DFT results

## WOCl4 (space group I4)
vdW-DF2 results
atomic volume: 25 A^3/atom
measured: volume = 23.94 Å³/atom (diffraction)

## Ca4LaO(BO3)3 (space group Cm)
PBE+D3 results
atomic volume: 13 A^3/atom
measured: volume = 13.01 Å³/atom (diffraction)

## PbFe12O19 (space group P63/mmc)
r2SCAN+rVV10 results
atomic volume: 11 A^3/atom
measured: volume = 10.44 Å³/atom (diffraction)

## tetragonal KBH4
RPBE results
atomic volume: 14 A^3/atom
measured: volume = 12.01 Å³/atom (diffraction)

## Mn5Si3O12 garnet
HSE06+D3 results
remark: D3 may have made this false
atomic volume: 10 A^3/atom
measured: volume = 10.40 Å³/atom (diffraction)

## perovskite KCuF3 (space group I4/mcm)
r2SCAN+rVV10 results
atomic volume: 13 A^3/atom
measured: volume = 13.48 Å³/atom (diffraction)

## H4B2O4 (space group P21/c)
vdW-DF-cx results
atomic volume: 9 A^3/atom
measured: volume = 8.98 Å³/atom (273 K, diffraction)

## L12 Ni3Al
DFT (r2SCAN) results
atomic volume: 11 A^3/atom

## LaPO4 (space group P21/c)
B3LYP results
atomic volume: 13 A^3/atom
measured: volume = 12.79 Å³/atom (diffraction)

## Cd2SnO4 (space group Pbam)
r2SCAN+D4 results
atomic volume: 13 A^3/atom
measured: volume = 12.51 Å³/atom (diffraction)

## B2 ZrRu (space group Pm-3m)
r2SCAN-L results
atomic volume: 17 A^3/atom
measured: volume = 17.21 Å³/atom (diffraction)

## ThO2 (space group Fm-3m)
MACE-MPA-0 (a learned potential that was trained on PBE), at its own relaxed structure and not DFT's results
atomic volume: 15 A^3/atom
measured: volume = 14.57 Å³/atom (diffraction)

## rocksalt CsH (space group Fm-3m), structure relaxed with r2SCAN+rVV10
AFQMC results
remark: in a supercell of 8 atoms, carried to the infinite crystal by the RPA
atomic volume: 31 A^3/atom
measured: volume = 32.40 Å³/atom (diffraction)

## ceria (CeO2) (space group Fm-3m)
MACE-MPA-0 (a learned potential that was trained on PBE), at its own relaxed structure and not DFT's results
atomic volume: 14 A^3/atom
measured: volume = 13.19 Å³/atom (295 K, diffraction)

## YLF (LiYF4)
B3LYP results
atomic volume: 12 A^3/atom
measured: volume = 11.93 Å³/atom (diffraction)

## GdAs (space group Fm-3m)
HSEsol results
atomic volume: 25 A^3/atom
measured: volume = 25.08 Å³/atom (diffraction)

## alabandite (MnS)
rev-vdW-DF2 results
atomic volume: 16 A^3/atom
measured: volume = 17.82 Å³/atom (diffraction)

## YNi2B2C (space group I4/mmm)
PBE+D3 results
atomic volume: 11 A^3/atom

## MnI2 (space group P-3m1)
DFT (r2SCAN) results
atomic volume: 36 A^3/atom

## YPtSb (space group F-43m)
revPBE+D3 results
atomic volume: 23 A^3/atom
measured: volume = 23.05 Å³/atom (diffraction)

## argyrodite-type Ag8SiS6 (space group Pna2_1)
hybrid DFT (HSE06) results
atomic volume: 20 A^3/atom
measured: volume = 19.59 Å³/atom (diffraction)

## tetragonal BiOCl (space group P4/nmm)
vdW-DF2 results
atomic volume: 21 A^3/atom
measured: volume = 18.59 Å³/atom (diffraction)

## C40 TaSi2 (space group P6422)
vdW-DF2 results
atomic volume: 16 A^3/atom
measured: volume = 14.47 Å³/atom (diffraction)

## MnBr2 (space group P-3m1)
B3LYP results
remark: it relaxed far from the starting structure
atomic volume: 50 A^3/atom

## Be3Al2Si6O18 (space group P6/mcc)
BLYP results
atomic volume: 12 A^3/atom
measured: volume = 11.64 Å³/atom (diffraction)

## YNiC2 (space group Amm2)
rVV10 results
atomic volume: 12 A^3/atom

## wurtzite ZnO
optB86b-vdW results
atomic volume: 12 A^3/atom
measured: volume = 11.90 Å³/atom (293 K, diffraction)

## Heusler Ru2MnSi
MACE-MPA-0 (a learned potential that was trained on PBE), at its own relaxed structure and not DFT's results
atomic volume: 13 A^3/atom

## CdSiP2 (space group I-42d)
r2SCANh results
atomic volume: 21 A^3/atom

## Pd2TiIn (space group Fm-3m)
DFT-PBEsol results
atomic volume: 16 A^3/atom

## rocksalt LaSb (space group Fm-3m)
r2SCAN0 results
atomic volume: 35 A^3/atom
measured: volume = 33.93 Å³/atom (diffraction)

## cubic CsSnCl3
DFT (r2SCAN) results
atomic volume: 35 A^3/atom
measured: volume = 33.35 Å³/atom (diffraction)